Simulation summary

DFT-HSE06 gives SrTlO6I [P312] (remark: doubtful: two programs disagree under PBEsol) a nearest-neighbor distance averaged over all atoms of 1.991 angstrom.
HSE12s predicts that wurtzite ZnTe [P63mc, no. 186] (uniaxially strained by +2% along [11-20]) has a computed E_gap of 2.2 eV. Experiment gives ZnTe (P63mc) a band gap of 2.3 eV (nanostructure, micro-photoluminescence of single nanowires at room temperature).
DFT-r2SCAN predicts that CoNiAgCu [Pmm2] has a minimum optical phonon frequency ω_min at the Γ point (imaginary modes negative) of 95.15 cm^-1.
DFT (LDA) gives Zr4RhPdP2 [Pm] a density of states N(E) averaged over approximately E_F ± 0.2 eV of 0.684 states/eV per atom.
BLYP+SOC gives MnNi5 [P-62m] (-2.25% biaxial strain in the (0001) plane) a computed E_gap of 0.0 eV.
DFT-r2SCAN predicts that PtCu5 [P2/m, no. 10] has a minimum optical phonon frequency ω_min at the Γ point (imaginary modes negative) of 75.32 cm^-1.
DFT-HSE06 predicts that URuAl5 [P4/mmm, no. 123] (remark: not the ground state) has a net spin moment of 0.3 μB/atom.
DFT-r2SCAN gives Sr4N4ClF [C2, no. 5] (at the lattice parameters of Ba4N4ClF) a density of states N(E) averaged over approximately E_F ± 0.2 eV of 0.448 states/eV per atom.